DFT results

Calculations on Cu2BaSi (space group P63/mmc) with MACE-MPA-0 (machine-learned potential) yield a G_H of 26.96 GPa, a Young's modulus E in the Hill approximation of 68.75 GPa, an elastic stiffness constant C11 of 142.4 GPa, an elastic stiffness constant C12 of 46.34 GPa, an elastic stiffness constant C13 of 15.56 GPa and an elastic stiffness constant C33 of 64.51 GPa.
With r2SCAN, we obtain for Ag2Te2S (space group C2/m) an avg. NN distance (Te) of 2.584 angstrom.
Calculations on B substituting for O (next to 1 Al and 2 W) in WAlO4 (space group Cmmm) (6.25% B) with PBEsol yield a near-Fermi-level density of states (DOS, window half-width ≈ 0.4 eV) of 0.137 states/eV per atom.
With r2SCAN, we obtain for LaRbSe2 (space group R-3m) an atomic volume of 34.3 Å³ per atom. When it is measured, the volume is 33.60 Å³/atom (153 K, diffraction).
With r2SCAN+rVV10, we obtain for a Cd substitutional on Zn in stannite-type ZnCu2GeS4 (1 out of 5) a substitution energy of 0.40 eV.
With PBEsol, we obtain for Ca2RaSb2 (space group P-3m1) a Debye characteristic temperature from elastic data of 188.0 K.
Calculations on a neutral Ti vacancy in ZrTiCN (space group R3m) (28-atom simulation cell, with respect to the elemental phases) with WC (remark: doubtful: it includes the strain energy of another functional's geometry) yield a defect formation energy of 6.37 eV.
Calculations on a (101)-oriented RhTi5Sb2 surface (space group I4/mcm) (11.5 Å thick film) with r2SCAN+SOC yield a calculated VBM–CBM gap of 0.00 eV.
With HSE06, we obtain for a (100)-oriented SnZr2 surface (space group Pnma) (11.8 Å thick film) a work function of 3.59 eV.
Calculations on a (11-20)-oriented Al2GaNi4Y surface (space group R-3m) (4.0 Å thick film) with optPBE-vdW (remark: doubtful: it includes the strain energy of another functional's geometry) yield a surface formation energy of 1.57 J/m2.
With PBEsol, we obtain for a neutral Br vacancy in CdK4Br6 (space group R-3c) (periodic cell with 44 atoms) a total magnetic moment per cell of 1 μB and a largest local spin magnetic moment μ_spin of 0.289 μB.
Calculations on a Ge substitutional on As in ZnSiPAs (space group I212121) (1 out of 8) with HSE06 (remark: doubtful) yield a total magnetic moment per cell of 1 μB.
With vdW-DF3-opt2, we obtain for Hg2SnCs2Te4 (space group C2/m) (remark: doubtful: it includes the strain energy of another functional's geometry) a heat of formation of -0.55 eV atom⁻¹.
Calculations on an Ag substitutional on Zr in 1T-ZrTe2 (1 out of 9) with r2SCAN+rVV10 yield a substitution energy of 4.30 eV.
Calculations on the (101) surface of MnGe2 (space group I4/mcm) (13.2 Å film) with r2SCAN+rVV10 yield a near-Fermi-level density of states (DOS, window half-width ≈ 0.2 eV) of 0.465 states/eV per atom, a spin polarisation of the electronic states near the Fermi level of -8.98 % and a largest local spin magnetic moment μ_spin of 3.321 μB.
Calculations on BiSc5 (space group Cmmm) with WC yield a near-Fermi-level density of states (DOS, window half-width ≈ 0.2 eV) of 1.689 states/eV per atom.